Relaxed structures from a DFT study of Mn on Nb's site in LiNbO3 (R3c)

They can include metastable forms and reference structures, such as a clean host or a free molecule. Learned potentials proposed many of the starting structures, and made any amorphous part.

A periodic cell (Li16MnNb15O48, charge +2), relaxed in DD-RSH-CAM with forces of up to 0.11 eV/Å left:
80
Lattice="-5.1376 -8.8986 0 -10.2753 0 0 -5.1376 -2.9662 -9.2559" pbc="T T T"
Nb -10.273 -5.929 -8.578
Nb -17.993 -10.387 -8.532
Nb -12.828 -10.386 -8.532
Nb -15.413 -5.916 -8.533
O -14.443 -10.657 -7.654
O -17.412 -8.862 -7.653
O -14.381 -7.184 -7.653
O -9.227 -7.18 -7.674
O -11.88 -6.223 -7.678
O -9.721 -4.402 -7.673
O -9.403 -10.627 -7.643
O -12.2 -8.921 -7.617
O -6.726 -6.11 -7.619
O -14.776 -4.344 -7.64
O -11.9 -2.771 -7.618
O -6.648 -2.832 -7.64
Li -10.198 -8.793 -7.058
Li -12.789 -4.566 -7.055
Li -7.83 -4.433 -7.048
Li -15.41 -8.899 -6.933
Mn -5.137 -2.965 -6.567
Nb -12.849 -7.432 -6.227
Nb -7.69 -7.407 -6.227
Nb -10.292 -2.951 -6.227
O -10.955 -10.516 -5.391
O -16.019 -10.336 -5.359
O -13.869 -8.704 -5.361
O -8.751 -8.658 -5.352
O -16.361 -7.656 -5.352
O -8.272 -5.844 -5.354
O -11.358 -4.242 -5.356
O -5.968 -4.229 -5.39
O -13.905 -3.055 -5.388
O -11.205 -7.71 -5.346
O -13.401 -5.895 -5.349
O -8.684 -3.248 -5.346
Li -10.278 -5.931 -4.827
Li -7.715 -10.283 -4.576
Li -15.322 -5.967 -4.573
Li -7.784 -1.54 -4.577
Nb -15.411 -8.896 -3.915
Nb -10.24 -8.81 -3.868
Nb -12.782 -4.519 -3.868
Nb -7.801 -4.466 -3.867
O -6.763 -9.155 -3.052
O -11.874 -9.134 -3.052
O -4.2 -4.678 -3.101
O -7.085 -2.928 -3.099
O -4.126 -1.3 -3.097
O -14.817 -7.366 -3.049
O -9.635 -7.365 -2.953
O -11.836 -5.771 -2.953
O -6.713 -5.724 -3.047
O -9.359 -4.663 -2.954
O -12.239 -2.952 -3.046
O -9.246 -1.283 -3.05
Li -5.136 -2.968 -2.364
Li -12.892 -7.454 -2.279
Li -7.646 -7.441 -2.279
Li -10.284 -2.902 -2.279
Nb -5.154 -5.925 -1.611
Nb -7.695 -1.471 -1.612
Nb -2.568 -1.496 -1.61
Nb -10.277 -5.931 -1.504
O -8.295 -8.879 -0.714
O -13.438 -8.846 -0.736
O -6.173 -7.216 -0.735
O -13.823 -6.177 -0.707
O -5.753 -4.408 -0.739
O -3.587 -2.778 -0.74
O -8.718 -2.743 -0.715
O -11.221 -1.736 -0.729
O -6.083 -1.716 -0.733
O -11.289 -7.224 -0.642
O -8.658 -6.164 -0.633
O -10.889 -4.414 -0.64
Li -15.412 -8.897 -0.074
Li -2.603 -4.455 -0.003
Li -7.697 -4.412 -0.002
Li -5.112 -0.021 -0.003

A periodic cell (Li16MnNb15O48, charge +1, net moment 1 μB), relaxed in DD-RSH-CAM with forces of up to 0.10 eV/Å left:
80
Lattice="-5.1376 -8.8986 0 -10.2753 0 0 -5.1376 -2.9662 -9.2559" pbc="T T T"
Li -12.862 -7.4 -9.252
Nb -10.275 -5.955 -8.553
Nb -17.992 -10.382 -8.537
Nb -12.839 -10.375 -8.528
Nb -15.404 -5.872 -8.515
O -14.462 -10.649 -7.658
O -17.386 -8.86 -7.662
O -12.26 -8.866 -7.659
O -14.403 -7.18 -7.651
O -11.904 -6.188 -7.678
O -6.754 -6.127 -7.662
O -9.714 -4.411 -7.669
O -9.378 -10.616 -7.649
O -9.26 -7.204 -7.647
O -14.823 -4.344 -7.603
O -11.9 -2.774 -7.62
O -6.664 -2.766 -7.592
Li -12.813 -4.55 -7.06
Li -7.823 -4.432 -7.064
Li -15.399 -8.885 -6.954
Li -10.288 -8.916 -6.89
Mn -5.155 -2.834 -6.471
Nb -12.853 -7.408 -6.224
Nb -7.674 -7.408 -6.236
Nb -10.292 -2.959 -6.226
O -16.021 -10.337 -5.358
O -10.839 -10.349 -5.427
O -13.861 -8.696 -5.352
O -11.232 -7.65 -5.354
O -16.344 -7.641 -5.354
O -13.443 -5.857 -5.361
O -8.236 -5.83 -5.373
O -13.889 -2.991 -5.352
O -8.694 -8.646 -5.329
O -11.362 -4.233 -5.347
O -5.986 -4.138 -5.327
O -8.682 -3.234 -5.346
Li -10.262 -6.01 -4.678
Li -7.629 -1.534 -4.682
Li -7.671 -10.278 -4.588
Li -15.341 -5.944 -4.595
Nb -10.278 -8.956 -3.949
Nb -15.395 -8.909 -3.911
Nb -12.8 -4.516 -3.873
Nb -7.795 -4.473 -3.875
O -11.902 -9.18 -3.067
O -6.756 -9.16 -3.052
O -4.208 -4.677 -3.084
O -7.104 -2.956 -3.061
O -14.806 -7.379 -3.033
O -9.707 -7.415 -3.034
O -11.867 -5.789 -2.975
O -6.714 -5.735 -3.047
O -9.376 -4.701 -3.002
O -12.232 -2.967 -3.028
O -9.268 -1.299 -3.029
O -4.109 -1.316 -3.046
Li -12.868 -7.479 -2.299
Li -7.718 -7.459 -2.337
Li -10.291 -2.952 -2.262
Li -5.145 -2.982 -2.348
Nb -5.157 -5.942 -1.602
Nb -7.7 -1.483 -1.61
Nb -2.572 -1.5 -1.601
Nb -10.287 -5.973 -1.548
O -13.45 -8.864 -0.728
O -8.292 -8.892 -0.699
O -11.302 -7.26 -0.667
O -6.162 -7.226 -0.716
O -13.817 -6.175 -0.71
O -8.657 -6.203 -0.692
O -10.873 -4.454 -0.682
O -5.754 -4.419 -0.729
O -8.729 -2.756 -0.706
O -3.581 -2.785 -0.718
O -11.216 -1.736 -0.722
O -6.089 -1.727 -0.732
Li -15.41 -8.896 -0.036
Li -12.835 -4.451 -0.006
Li -5.127 -0.034 -0.009

A periodic cell (Li16MnNb15O48, net moment 2 μB), relaxed in DD-RSH-CAM with forces of up to 0.12 eV/Å left:
80
Lattice="-5.1376 -8.8986 0 -10.2753 0 0 -5.1376 -2.9662 -9.2559" pbc="T T T"
Li -10.269 -11.852 -9.222
Nb -18.028 -10.39 -8.527
Nb -12.844 -10.372 -8.541
Nb -15.406 -5.883 -8.516
Nb -10.251 -5.939 -8.542
O -14.475 -10.627 -7.675
O -17.387 -8.872 -7.667
O -12.255 -8.868 -7.659
O -14.398 -7.193 -7.659
O -9.268 -7.228 -7.658
O -11.897 -6.185 -7.683
O -6.76 -6.183 -7.689
O -11.873 -2.783 -7.665
O -9.356 -10.663 -7.618
O -14.847 -4.381 -7.579
O -9.688 -4.421 -7.649
O -6.681 -2.749 -7.607
Li -12.814 -4.542 -7.078
Li -15.42 -8.876 -6.961
Li -10.293 -8.984 -6.879
Li -7.642 -4.441 -6.887
Mn -5.26 -2.909 -6.378
Nb -12.842 -7.401 -6.229
Nb -7.698 -7.419 -6.234
Nb -10.297 -2.942 -6.239
O -16.038 -10.322 -5.372
O -10.899 -10.349 -5.409
O -13.862 -8.689 -5.355
O -16.358 -7.636 -5.352
O -13.451 -5.855 -5.372
O -8.292 -5.885 -5.38
O -11.396 -4.203 -5.374
O -6.196 -4.142 -5.386
O -8.708 -8.697 -5.346
O -11.235 -7.647 -5.349
O -8.726 -3.19 -5.321
O -13.964 -3.048 -5.29
Li -5.139 -5.807 -4.72
Li -7.647 -1.503 -4.692
Li -7.68 -10.287 -4.596
Li -10.183 -5.966 -4.607
Nb -10.281 -8.966 -3.953
Nb -7.646 -4.425 -3.957
Nb -15.391 -8.889 -3.913
Nb -12.796 -4.507 -3.884
O -6.759 -9.149 -3.053
O -6.659 -5.733 -3.069
O -9.3 -4.74 -3.072
O -4.178 -4.679 -3.061
O -11.903 -9.16 -3.049
O -14.785 -7.392 -3.016
O -9.681 -7.437 -3.045
O -11.835 -5.781 -3.012
O -12.222 -2.961 -3.032
O -7.106 -2.932 -3.008
O -9.27 -1.289 -3.034
O -4.117 -1.327 -3.048
Li -7.709 -7.431 -2.367
Li -12.827 -7.458 -2.269
Li -10.232 -3.006 -2.319
Li -5.131 -2.984 -2.334
Nb -10.247 -5.95 -1.595
Nb -5.148 -5.937 -1.611
Nb -7.698 -1.477 -1.604
Nb -2.555 -1.49 -1.602
O -8.297 -8.884 -0.712
O -13.455 -8.85 -0.725
O -11.28 -7.22 -0.709
O -6.146 -7.22 -0.715
O -13.805 -6.174 -0.707
O -8.625 -6.189 -0.711
O -10.844 -4.428 -0.732
O -5.743 -4.412 -0.74
O -3.575 -2.778 -0.721
O -8.724 -2.745 -0.699
O -11.218 -1.717 -0.707
O -6.089 -1.711 -0.717
Li -10.29 -8.89 -0.02
Li -12.803 -4.465 -0.001
Li -7.707 -4.429 -0.006

A periodic cell (Li16MnNb15O48, charge -1, net moment 3 μB), relaxed in DD-RSH-CAM:
80
Lattice="-5.1376 -8.8986 0 -10.2753 0 0 -5.1376 -2.9662 -9.2559" pbc="T T T"
Li -5.14 -2.961 -9.178
Nb -18.006 -10.389 -8.531
Nb -12.823 -10.396 -8.532
Nb -15.404 -5.903 -8.531
Nb -10.273 -5.931 -8.524
O -14.463 -10.619 -7.669
O -17.371 -8.867 -7.665
O -12.242 -8.856 -7.679
O -14.404 -7.218 -7.665
O -11.896 -6.152 -7.653
O -6.761 -6.183 -7.685
O -11.823 -2.768 -7.679
O -9.308 -10.666 -7.6
O -9.281 -7.23 -7.649
O -14.858 -4.408 -7.594
O -9.649 -4.425 -7.648
O -6.663 -2.728 -7.598
Li -15.411 -8.9 -6.983
Li -10.292 -8.992 -6.912
Li -12.909 -4.388 -6.911
Li -7.612 -4.426 -6.917
Mn -5.139 -2.963 -6.291
Nb -12.852 -7.418 -6.232
Nb -7.7 -7.417 -6.232
Nb -10.275 -2.956 -6.232
O -10.824 -10.385 -5.356
O -16.037 -10.341 -5.357
O -13.856 -8.718 -5.357
O -11.235 -7.674 -5.361
O -8.29 -5.889 -5.37
O -11.308 -4.236 -5.369
O -6.149 -4.179 -5.354
O -8.691 -8.703 -5.339
O -16.355 -7.638 -5.348
O -13.469 -5.921 -5.34
O -13.863 -3.232 -5.348
O -8.674 -3.173 -5.329
Li -5.14 -5.859 -4.704
Li -7.645 -1.509 -4.706
Li -2.623 -1.517 -4.701
Li -10.272 -5.928 -4.612
Nb -10.289 -8.97 -3.959
Nb -12.898 -4.396 -3.96
Nb -7.633 -4.423 -3.959
Nb -15.411 -8.896 -3.909
O -9.695 -7.413 -3.067
O -11.847 -5.696 -3.065
O -9.288 -4.702 -3.071
O -11.912 -9.154 -3.048
O -6.756 -9.118 -3.026
O -14.788 -7.394 -3.021
O -6.674 -5.741 -3.045
O -4.195 -4.687 -3.01
O -12.242 -2.91 -3.047
O -7.094 -2.929 -3.004
O -9.284 -1.295 -3.022
O -4.127 -1.294 -3.006
Li -12.811 -7.384 -2.351
Li -7.745 -7.406 -2.353
Li -10.259 -3.009 -2.356
Li -5.134 -2.968 -2.348
Nb -10.278 -5.929 -1.646
Nb -5.149 -5.931 -1.6
Nb -7.704 -1.47 -1.599
Nb -2.564 -1.488 -1.599
O -13.465 -8.861 -0.706
O -8.308 -8.878 -0.699
O -11.307 -7.207 -0.75
O -6.15 -7.229 -0.71
O -13.815 -6.165 -0.69
O -8.666 -6.186 -0.738
O -10.867 -4.408 -0.747
O -5.757 -4.418 -0.717
O -8.715 -2.757 -0.7
O -3.575 -2.776 -0.718
O -11.223 -1.707 -0.7
O -6.093 -1.705 -0.709
Li -10.283 -8.86 -0.031
Li -12.809 -4.456 -0.029
Li -7.73 -4.468 -0.031

A periodic cell (Li16MnNb15O48, charge -2, net moment 4 μB), relaxed in DD-RSH-CAM with forces of up to 0.20 eV/Å left:
80
Lattice="-5.1376 -8.8986 0 -10.2753 0 0 -5.1376 -2.9662 -9.2559" pbc="T T T"
Li -15.364 -2.955 -9.174
Nb -17.957 -10.347 -8.57
Nb -12.812 -10.395 -8.519
Nb -15.405 -5.917 -8.538
Nb -10.271 -5.931 -8.52
O -14.452 -10.613 -7.661
O -9.279 -10.535 -7.747
O -12.236 -8.853 -7.668
O -17.325 -8.831 -7.681
O -14.404 -7.229 -7.665
O -9.28 -7.236 -7.654
O -6.762 -6.163 -7.673
O -14.81 -4.413 -7.654
O -11.805 -2.759 -7.684
O -11.896 -6.148 -7.65
O -9.643 -4.429 -7.642
O -6.66 -2.733 -7.575
Li -15.404 -8.893 -6.978
Li -10.282 -9 -6.925
Li -12.909 -4.355 -6.931
Li -7.612 -4.443 -6.889
Mn -5.125 -2.964 -6.316
Nb -12.851 -7.404 -6.222
Nb -7.714 -7.423 -6.224
Nb -10.283 -2.962 -6.228
O -16.042 -10.338 -5.352
O -13.853 -8.717 -5.351
O -8.369 -5.942 -5.351
O -11.31 -4.24 -5.369
O -10.846 -10.295 -5.319
O -8.677 -8.729 -5.344
O -16.361 -7.637 -5.334
O -11.242 -7.622 -5.345
O -13.5 -5.92 -5.34
O -6.272 -4.363 -5.288
O -13.832 -3.231 -5.336
O -8.689 -3.172 -5.319
Li -12.784 -10.404 -4.711
Li -5.168 -5.9 -4.683
Li -12.898 -1.529 -4.711
Li -10.28 -5.929 -4.583
Nb -10.312 -8.999 -3.971
Nb -12.926 -4.382 -3.966
Nb -7.591 -4.45 -3.969
Nb -15.416 -8.901 -3.91
O -9.693 -7.398 -3.068
O -11.875 -5.692 -3.075
O -9.341 -4.719 -3.071
O -11.923 -9.142 -3.027
O -6.76 -9.115 -3.019
O -14.793 -7.396 -3.024
O -6.71 -5.779 -2.969
O -4.229 -4.675 -3.017
O -12.246 -2.907 -3.034
O -7.091 -2.935 -2.999
O -9.291 -1.3 -3.021
O -4.133 -1.291 -2.986
Li -12.793 -7.372 -2.356
Li -7.769 -7.413 -2.354
Li -10.257 -3.042 -2.368
Li -5.141 -2.966 -2.324
Nb -10.241 -5.915 -1.695
Nb -5.148 -5.934 -1.593
Nb -7.703 -1.48 -1.602
Nb -2.561 -1.486 -1.596
O -11.294 -7.208 -0.787
O -13.776 -6.133 -0.751
O -10.86 -4.397 -0.752
O -13.449 -8.869 -0.722
O -8.304 -8.873 -0.689
O -6.124 -7.236 -0.681
O -8.656 -6.189 -0.727
O -5.755 -4.421 -0.703
O -8.708 -2.773 -0.707
O -3.571 -2.776 -0.711
O -11.223 -1.699 -0.702
O -6.083 -1.713 -0.707
Li -10.287 -8.846 -0.045
Li -7.73 -4.474 -0.03
Li -12.785 -4.449 -0.044

A periodic cell (Li16MnNb15O48, charge -3, net moment 5 μB), relaxed in DD-RSH-CAM:
80
Lattice="-5.1376 -8.8986 0 -10.2753 0 0 -5.1376 -2.9662 -9.2559" pbc="T T T"
Li -5.147 -2.97 -9.124
Nb -17.974 -10.361 -8.557
Nb -12.867 -10.379 -8.557
Nb -15.4 -5.953 -8.557
Nb -10.274 -5.931 -8.519
O -14.741 -4.481 -7.752
O -6.787 -2.79 -7.753
O -14.5 -10.595 -7.672
O -9.299 -10.522 -7.747
O -12.238 -8.853 -7.663
O -17.336 -8.844 -7.67
O -14.407 -7.261 -7.664
O -6.767 -6.177 -7.668
O -11.901 -6.143 -7.652
O -11.823 -2.77 -7.662
O -9.29 -7.238 -7.646
O -9.639 -4.425 -7.649
Li -15.415 -8.905 -6.979
Li -10.315 -9.004 -6.913
Li -12.915 -4.357 -6.915
Li -7.589 -4.437 -6.922
Mn -5.139 -2.966 -6.277
Nb -12.843 -7.402 -6.219
Nb -7.719 -7.418 -6.22
Nb -10.268 -2.974 -6.22
O -16.031 -10.346 -5.338
O -10.945 -10.159 -5.281
O -13.853 -8.713 -5.337
O -8.677 -8.732 -5.341
O -16.361 -7.641 -5.329
O -11.241 -7.571 -5.337
O -13.502 -5.919 -5.34
O -8.375 -5.945 -5.346
O -6.282 -4.398 -5.284
O -11.215 -4.282 -5.345
O -13.6 -3.239 -5.282
O -8.654 -3.145 -5.334
Li -12.805 -10.371 -4.69
Li -5.164 -5.898 -4.674
Li -12.852 -1.516 -4.687
Li -10.273 -5.933 -4.564
Nb -10.327 -9.002 -3.963
Nb -12.907 -4.352 -3.964
Nb -7.592 -4.438 -3.965
Nb -15.412 -8.897 -3.909
O -9.672 -7.376 -3.072
O -11.824 -5.73 -3.069
O -9.324 -4.694 -3.075
O -11.919 -9.107 -2.97
O -6.758 -9.119 -3.028
O -14.788 -7.391 -3.024
O -6.703 -5.764 -2.97
O -4.216 -4.666 -3.017
O -12.203 -2.925 -2.97
O -7.065 -2.918 -3.01
O -9.283 -1.295 -3.021
O -4.136 -1.323 -3.012
Li -12.789 -7.358 -2.345
Li -7.786 -7.397 -2.342
Li -10.25 -3.05 -2.349
Li -5.137 -2.969 -2.314
Nb -10.277 -5.935 -1.733
Nb -5.144 -5.932 -1.597
Nb -7.706 -1.477 -1.596
Nb -2.568 -1.483 -1.595
O -8.359 -8.861 -0.753
O -11.298 -7.209 -0.767
O -8.658 -6.181 -0.764
O -10.865 -4.406 -0.769
O -13.465 -8.881 -0.703
O -6.127 -7.222 -0.709
O -13.774 -6.131 -0.747
O -5.753 -4.415 -0.701
O -8.7 -2.804 -0.749
O -3.579 -2.776 -0.701
O -11.241 -1.693 -0.699
O -6.089 -1.71 -0.694
Li -10.301 -8.84 -0.042
Li -12.778 -4.454 -0.045
Li -7.736 -4.497 -0.05

A periodic cell (Li16MnNb15O48, charge -4, net moment 6 μB), relaxed in DD-RSH-CAM:
80
Lattice="-5.1376 -8.8986 0 -10.2753 0 0 -5.1376 -2.9662 -9.2559" pbc="T T T"
Li -5.135 -2.954 -9.126
Nb -17.972 -10.355 -8.554
Nb -12.846 -10.419 -8.6
Nb -10.256 -5.974 -8.583
Nb -15.403 -5.949 -8.557
O -14.734 -4.479 -7.752
O -14.502 -10.591 -7.657
O -9.302 -10.516 -7.747
O -17.326 -8.846 -7.662
O -14.426 -7.257 -7.659
O -6.77 -6.171 -7.667
O -11.839 -2.77 -7.659
O -6.782 -2.81 -7.739
O -12.279 -8.865 -7.62
O -9.276 -7.25 -7.647
O -11.908 -6.138 -7.635
O -9.677 -4.429 -7.609
Li -15.394 -8.916 -6.985
Li -10.335 -9.019 -6.924
Li -7.612 -4.452 -6.921
Li -12.895 -4.372 -6.935
Nb -12.796 -7.39 -6.277
Nb -10.229 -2.993 -6.27
Mn -5.148 -2.972 -6.277
Nb -7.728 -7.418 -6.218
O -16.027 -10.342 -5.332
O -10.951 -10.159 -5.28
O -13.864 -8.655 -5.288
O -8.673 -8.738 -5.335
O -16.374 -7.629 -5.327
O -11.224 -7.571 -5.336
O -13.497 -5.898 -5.33
O -8.384 -5.943 -5.346
O -6.276 -4.414 -5.276
O -11.222 -4.236 -5.301
O -13.622 -3.216 -5.278
O -8.636 -3.145 -5.333
Li -12.811 -10.349 -4.707
Li -15.428 -5.925 -4.693
Li -12.83 -1.528 -4.698
Li -10.275 -5.912 -4.561
Nb -10.332 -8.997 -3.962
Nb -15.388 -8.936 -3.968
Nb -12.911 -4.387 -4.023
Nb -7.591 -4.433 -3.958
O -9.668 -7.375 -3.07
O -11.823 -5.738 -3.06
O -9.328 -4.689 -3.076
O -11.926 -9.099 -2.97
O -6.767 -9.12 -3.015
O -14.837 -7.406 -2.973
O -6.726 -5.762 -2.958
O -4.224 -4.662 -2.998
O -7.054 -2.919 -3.004
O -9.273 -1.312 -3.022
O -4.156 -1.314 -3.005
O -12.246 -2.939 -2.94
Li -12.803 -7.364 -2.352
Li -10.277 -3.061 -2.368
Li -7.775 -7.411 -2.346
Li -5.116 -2.976 -2.311
Nb -10.283 -5.937 -1.73
Nb -5.104 -5.944 -1.65
Nb -2.521 -1.474 -1.653
Nb -7.715 -1.479 -1.594
O -11.293 -7.22 -0.76
O -8.673 -6.163 -0.761
O -10.875 -4.404 -0.768
O -13.476 -8.883 -0.701
O -8.357 -8.845 -0.743
O -13.755 -6.133 -0.745
O -5.75 -4.401 -0.682
O -8.693 -2.814 -0.744
O -3.588 -2.721 -0.661
O -11.221 -1.695 -0.703
O -6.101 -1.693 -0.694
O -6.143 -7.17 -0.647
Li -10.281 -8.858 -0.052
Li -7.711 -4.516 -0.058
Li -12.785 -4.43 -0.062

A periodic cell (Li16MnNb15O48, net moment 4 μB), relaxed in DD-RSH-CAM with forces of up to 0.22 eV/Å left:
80
Lattice="-5.1376 -8.8986 0 -10.2753 0 0 -5.1376 -2.9662 -9.2559" pbc="T T T"
Li -10.288 -11.856 -9.25
Nb -18.026 -10.398 -8.514
Nb -12.808 -10.42 -8.528
Nb -15.419 -5.945 -8.546
Nb -10.276 -5.906 -8.54
O -14.45 -10.629 -7.668
O -17.397 -8.875 -7.652
O -12.206 -8.892 -7.67
O -14.391 -7.227 -7.671
O -9.256 -7.215 -7.677
O -11.881 -6.183 -7.652
O -6.747 -6.186 -7.665
O -9.651 -4.416 -7.655
O -11.826 -2.764 -7.68
O -9.334 -10.677 -7.578
O -14.83 -4.418 -7.602
O -6.637 -2.772 -7.617
Li -10.215 -8.839 -7.068
Li -15.425 -8.918 -6.955
Li -12.867 -4.415 -6.894
Li -7.626 -4.426 -6.889
Mn -5.115 -3.119 -6.392
Nb -12.853 -7.448 -6.239
Nb -7.72 -7.416 -6.225
Nb -10.274 -2.952 -6.234
O -16.04 -10.346 -5.358
O -13.871 -8.732 -5.371
O -8.753 -8.718 -5.367
O -11.224 -7.774 -5.365
O -8.31 -5.894 -5.36
O -11.309 -4.24 -5.378
O -6.127 -4.239 -5.399
O -13.878 -3.287 -5.383
O -10.932 -10.547 -5.291
O -16.375 -7.654 -5.347
O -13.429 -5.959 -5.33
O -8.669 -3.187 -5.336
Li -5.141 -5.871 -4.683
Li -2.668 -1.538 -4.737
Li -10.276 -5.829 -4.59
Li -7.776 -1.495 -4.614
Nb -12.891 -4.405 -3.963
Nb -7.64 -4.412 -3.953
Nb -15.427 -8.884 -3.91
Nb -10.25 -8.839 -3.883
O -11.81 -5.683 -3.065
O -9.272 -4.673 -3.052
O -12.258 -2.902 -3.067
O -11.879 -9.114 -3.026
O -6.756 -9.112 -3.017
O -14.797 -7.385 -3.035
O -9.639 -7.359 -3.013
O -6.675 -5.725 -3.049
O -4.184 -4.697 -3.013
O -7.072 -2.903 -3.036
O -9.258 -1.284 -3.045
O -4.141 -1.283 -3.049
Li -10.255 -2.965 -2.379
Li -12.824 -7.357 -2.327
Li -7.683 -7.381 -2.285
Li -5.123 -2.959 -2.334
Nb -10.276 -5.898 -1.598
Nb -5.148 -5.922 -1.606
Nb -7.705 -1.461 -1.598
Nb -2.564 -1.481 -1.609
O -13.464 -8.853 -0.708
O -8.31 -8.866 -0.711
O -11.3 -7.179 -0.736
O -6.165 -7.226 -0.73
O -13.825 -6.177 -0.685
O -8.672 -6.161 -0.703
O -10.882 -4.374 -0.715
O -5.755 -4.413 -0.723
O -3.587 -2.766 -0.74
O -8.714 -2.743 -0.707
O -11.231 -1.708 -0.707
O -6.092 -1.701 -0.706
Li -10.28 -8.852 -0.004
Li -7.701 -4.463 -0.024
Li -2.585 -4.454 -0.008

A periodic cell (Li16MnNb15O48, charge +1, net moment 3 μB), relaxed in DD-RSH-CAM with forces of up to 0.15 eV/Å left:
80
Lattice="-5.1376 -8.8986 0 -10.2753 0 0 -5.1376 -2.9662 -9.2559" pbc="T T T"
Li -15.39 -11.857 -9.251
Nb -10.293 -5.922 -8.554
Nb -17.975 -10.387 -8.535
Nb -12.791 -10.423 -8.514
Nb -15.405 -5.921 -8.541
O -14.429 -10.649 -7.654
O -17.394 -8.856 -7.659
O -12.201 -8.897 -7.653
O -14.393 -7.21 -7.665
O -9.236 -7.185 -7.671
O -11.886 -6.189 -7.654
O -9.678 -4.406 -7.674
O -11.824 -2.754 -7.665
O -9.34 -10.648 -7.599
O -6.732 -6.122 -7.64
O -14.781 -4.372 -7.647
O -6.626 -2.795 -7.603
Li -10.196 -8.805 -7.055
Li -7.801 -4.438 -7.063
Li -15.406 -8.921 -6.949
Li -12.847 -4.436 -6.898
Mn -5.009 -3.008 -6.489
Nb -12.859 -7.446 -6.237
Nb -7.692 -7.403 -6.23
Nb -10.269 -2.962 -6.226
O -16.019 -10.349 -5.356
O -13.863 -8.73 -5.364
O -8.74 -8.667 -5.356
O -16.355 -7.658 -5.354
O -11.213 -7.748 -5.365
O -8.248 -5.843 -5.353
O -11.303 -4.249 -5.369
O -13.86 -3.241 -5.417
O -8.637 -3.23 -5.352
O -10.872 -10.539 -5.334
O -13.424 -5.95 -5.331
O -5.94 -4.284 -5.349
Li -10.35 -5.886 -4.654
Li -2.646 -1.508 -4.656
Li -15.357 -6.007 -4.612
Li -7.758 -1.534 -4.603
Nb -12.892 -4.421 -3.95
Nb -15.427 -8.906 -3.912
Nb -10.251 -8.815 -3.881
Nb -7.77 -4.454 -3.877
O -12.274 -2.906 -3.072
O -7.079 -2.924 -3.075
O -4.142 -1.272 -3.065
O -11.884 -9.125 -3.048
O -6.769 -9.133 -3.041
O -14.822 -7.378 -3.045
O -9.656 -7.334 -3.003
O -11.843 -5.684 -3.037
O -6.725 -5.727 -3.024
O -4.219 -4.695 -3.039
O -9.35 -4.643 -2.987
O -9.261 -1.289 -3.038
Li -5.136 -2.955 -2.357
Li -12.871 -7.389 -2.336
Li -7.678 -7.417 -2.267
Li -10.31 -2.919 -2.308
Nb -10.297 -5.906 -1.551
Nb -5.156 -5.919 -1.602
Nb -7.706 -1.467 -1.606
Nb -2.575 -1.49 -1.611
O -13.453 -8.854 -0.72
O -8.302 -8.87 -0.708
O -11.32 -7.206 -0.702
O -6.177 -7.229 -0.729
O -13.835 -6.178 -0.689
O -8.696 -6.16 -0.675
O -10.906 -4.385 -0.675
O -5.763 -4.415 -0.715
O -8.718 -2.751 -0.718
O -3.592 -2.773 -0.741
O -11.229 -1.719 -0.729
O -6.09 -1.712 -0.723
Li -15.414 -8.907 -0.064
Li -7.709 -4.449 -0.009
Li -2.6 -4.436 -0.007

A periodic cell (Li16MnNb15O48, charge +2), relaxed in HSE06 with forces of up to 0.13 eV/Å left:
80
Lattice="-5.1376 -8.8986 0 -10.2753 0 0 -5.1376 -2.9662 -9.2559" pbc="T T T"
Li -12.837 -7.376 -9.253
Li -7.741 -7.424 -9.253
Li -10.248 -2.986 -9.253
Nb -10.273 -5.929 -8.576
Nb -17.997 -10.387 -8.533
Nb -12.826 -10.389 -8.532
Nb -15.41 -5.911 -8.532
O -14.459 -10.638 -7.656
O -17.387 -8.858 -7.655
O -14.39 -7.208 -7.656
O -9.237 -7.204 -7.675
O -11.896 -6.203 -7.679
O -9.694 -4.399 -7.674
O -9.409 -10.625 -7.627
O -12.179 -8.917 -7.62
O -6.74 -6.095 -7.623
O -14.771 -4.34 -7.624
O -11.907 -2.791 -7.621
O -6.647 -2.837 -7.622
Li -10.202 -8.805 -7.043
Li -12.796 -4.558 -7.04
Li -7.819 -4.432 -7.034
Li -15.41 -8.899 -6.925
Mn -5.137 -2.965 -6.526
Nb -12.852 -7.433 -6.228
Nb -7.687 -7.409 -6.229
Nb -10.292 -2.948 -6.229
O -10.959 -10.528 -5.39
O -16.045 -10.33 -5.362
O -13.861 -8.729 -5.363
O -8.741 -8.684 -5.356
O -16.344 -7.637 -5.354
O -13.428 -5.891 -5.353
O -8.292 -5.843 -5.356
O -11.35 -4.26 -5.359
O -5.957 -4.229 -5.389
O -13.912 -3.046 -5.386
O -11.195 -7.694 -5.348
O -8.667 -3.226 -5.348
Li -10.278 -5.931 -4.803
Li -7.718 -10.295 -4.585
Li -15.331 -5.959 -4.582
Li -7.772 -1.535 -4.585
Nb -15.411 -8.896 -3.911
Nb -10.241 -8.818 -3.876
Nb -12.788 -4.512 -3.875
Nb -7.793 -4.464 -3.874
O -11.889 -9.12 -3.058
O -6.778 -9.136 -3.054
O -6.717 -5.743 -3.053
O -4.22 -4.663 -3.104
O -12.22 -2.946 -3.052
O -7.061 -2.919 -3.103
O -9.255 -1.306 -3.051
O -4.131 -1.326 -3.101
O -14.792 -7.363 -3.05
O -9.619 -7.366 -2.962
O -11.845 -5.784 -2.963
O -9.366 -4.649 -2.964
Li -5.136 -2.968 -2.359
Li -12.884 -7.45 -2.279
Li -7.654 -7.438 -2.279
Li -10.283 -2.91 -2.278
Nb -5.154 -5.925 -1.613
Nb -7.696 -1.471 -1.614
Nb -2.568 -1.496 -1.612
Nb -10.278 -5.93 -1.514
O -8.312 -8.876 -0.713
O -13.462 -8.843 -0.738
O -11.281 -7.243 -0.651
O -6.164 -7.237 -0.737
O -13.812 -6.163 -0.705
O -5.775 -4.405 -0.742
O -8.712 -2.759 -0.714
O -3.579 -2.8 -0.743
O -11.207 -1.716 -0.731
O -6.069 -1.699 -0.735
O -8.646 -6.147 -0.641
O -10.909 -4.411 -0.649
Li -15.412 -8.897 -0.071
